First-principles data

Within HSEsol, ScB4N5 (space group R3m) is found to have a calculated smallest valence-to-conduction band gap at the same k-point of 3.307 eV. Pb2ZrGeO6 (space group Amm2) was studied in optB86b-vdW, where its hole conductivity effective mass (directional harmonic mean) equals 0.539 m_0. Within Stillinger-Weber (force field), ordered CdSe0.5S0.5 (space group R3m) is found to have a volume per atom of 26.2 Å³ per atom. ordered Hf0.25Zr0.75O2 (space group Pmm2) ((100) biaxial strain, ε = +0.8%) was studied in r2SCAN, where its a-axis length equals 3.571 Å, its b lattice parameter equals 7.241 Å, its lattice parameter c equals 5.254 Å, its ρ equals 7.091 g/cm^3, its average nearest-neighbor distance equals 2.065 Å and its smallest first-neighbour distance of hafnium equals 2.050 Å. Within SevenNet-0 (machine-learned potential), TiW (space group Pm-3m) (-1.2% uniaxial strain along [111]) is found to have a volume per atom of 15.7 Å³ per atom. Within r2SCAN, Fe2PtNi (space group Pmm2) (-1.5% biaxial strain in the (010) plane) is found to have a mean density of states in a window of roughly ±0.2 eV centred on EF of 0.748 states/eV per atom, a Fermi velocity averaged over the Fermi surface of 3.429 10⁵ m/s, a spin polarization around the Fermi energy of -63.78 % and a maximum local spin moment of 3.008 Bohr magnetons. Within r2SCAN, rock-salt SiC (space group Fm-3m) is found to have a Poisson's ratio from the Hill-averaged bulk and shear moduli of 0.143, a polycrystalline longitudinal sound velocity of 12.05 km s⁻¹, a transverse sound velocity vt of the polycrystalline aggregate of 7.774 km s⁻¹ and a Debye temperature (elastic) of 1261 K. Experiment gives SiC (3C, F-43m) a Debye temperature of 1200 K (quoted as acoustic-phonon Debye temperature, approximate). Experiment gives SiC (phase not stated) a longitudinal speed of sound of 11800 m/s, or 11.8 km/s (ceramic, 1.8% porosity) and a transverse speed of sound of 7.27 km/s. Experiment gives SiC (α, P63mc) a Poisson's ratio of 0.142 (ceramic, 298 K, sintered). Within PBEsol, tetragonal palladium oxide is found to have a volume per atom of 12.3 Å³ per atom. When it is measured, the volume is 12.23 Å³/atom (diffraction).